Calculated properties

We ran DFT (r2SCAN) on HfZrTi2O8 (Cm) (remark: without LO-TO splitting) and found that its maximum zone-center phonon frequency (no LO-TO splitting) is 862 cm^-1.

We ran DFT (PBEsol) on a 2D sheet of S8 Sn2 Ti1 Zr1 (+1.5% biaxial strain in its plane) and found that its mean nearest-neighbor separation is 2.469 Å, its thickness excluding van der Waals radii is 2.884 Å, its shortest Ti–X distance (X in the first shell) is 2.374 Å and its longest center-to-vertex distance in the Ti coordination polyhedron is 2.575 Å.

We ran TPSS on tetragonal PbTiO3 and found that its cell volume per atom is 12.5 Å^3/atom. In the lab, it shows a volume of 12.67 Å³/atom (158 K, diffraction).

When hcp Li is calculated with DFT (PBE), the resistivity–mean free path product in the basal plane is 9.362 10⁻¹⁶ Ω m² and the out-of-plane (c-axis) ρλ product is 9.885 10⁻¹⁶ Ω m².